First-principles data

compound & symmetry & case & method & remark & result & measured \\
\hline
monoclinic ordered CGe₀.₅Si₂.₅ & Cm, #8 & (010)-oriented surface, thickness t = 7.1 Å & PBE & doubtful & mean density of states in a window of roughly ±0.2 eV centred on EF 0.176 states/eV per atom & - \\
orthorhombic Al₂Ga₂P₃As & Amm2, #38 & - & PBEsol & - & volume 20.9 Å3/atom & - \\
tetragonal ScTaO₄ & I4₁md, #109 & - & PBEsol & - & elastic stiffness coefficient c13 144.0 GPa; elastic stiffness coefficient c33 438.6 GPa; elastic stiffness coefficient c44 96.29 GPa & - \\
cubic Ni₇Ag & Fm3̄m, #225 & - & WC & doubtful: it includes the strain energy of another functional's geometry & formation enthalpy 0.15 eV/atom & - \\
Y3In3AlGaN8 & Cm & - & LDA & doubtful & directional harmonic mean hole mass ⟨1/mh*⟩⁻¹ 0.888 m_0 & - \\
Al2CS & R3m & neutral S-on-C antisite, 28-atom cell & PBEsol & - & average outward displacement of the defect's nearest neighbors 0.349 Å; maximum host-atom displacement 0.387 Å & - \\
trigonal ScAu₂InO₄ & P3̄m1, #164 & V_O⁰ center (next to 1 Au and 3 Sc), supercell size: 32 atoms, reference: pure elements & PBE & - & E_f 3.44 eV & - \\
cubic ordered Sn₀.₁₂₅Si₀.₈₇₅ & P4̄3m, #215 & - & MACE-MPA-0 (machine-learned potential) & - & volume 22.2 Å3/atom & - \\
monoclinic ZnCd₂WN₄ & Pc, #7 & - & PBE & doubtful: it includes the strain energy of another functional's geometry & E_mix (ref. Zn₃WN₄ and Cd₃WN₄, both Pmn21) -0.544 meV/atom & - \\
rock-salt ScN & - & (001)-oriented surface, thickness t = 9.0 Å & PBE+D2 & - & electron affinity (EA) 3.43 eV & - \\
orthorhombic NiSi & Pnma, #62 & (001)-oriented surface, thickness t = 8.3 Å & PBE & doubtful: it includes the strain energy of another functional's geometry & E_surf 1.96 J m⁻² & - \\
monoclinic ordered Cd₀.₅Zn₀.₅Se & Cm, #8 & - & LDA & - & calculated smallest direct gap 0.807 eV & Cd0.5Zn0.5Se (alloy, F-43m): band gap = 2.1 eV (experimental value quoted from Adachi's 2009 compilation) \\
tetragonal ordered Hf₀.₂₅Zr₀.₇₅O₂ & P4̄m2, #115 & In_Hf center, 1/4 substitution & PBE & - & calculated widest band gap in the vicinity of the Fermi level 4.088 eV; calculated HOMO-LUMO gap 0.000 eV & - \\
FeCoNi & I4mm & (100) surface, 6.2 Å film & EAM (force field) & - & E_surf 2.02 J m⁻² & - \\
monoclinic CoNiGeSi & P2₁/m, #11 & - & SevenNet-l3i5 (machine-learned potential) & - & formation enthalpy -0.39 eV/atom & - \\
tetragonal MnZn₃ & P4/mmm, #123 & V_Mn⁰ center, calculated in a cell of 32 atoms & PBE & - & average outward displacement of the defect's nearest neighbors -0.030 Å; maximum host-atom displacement 0.056 Å & - \\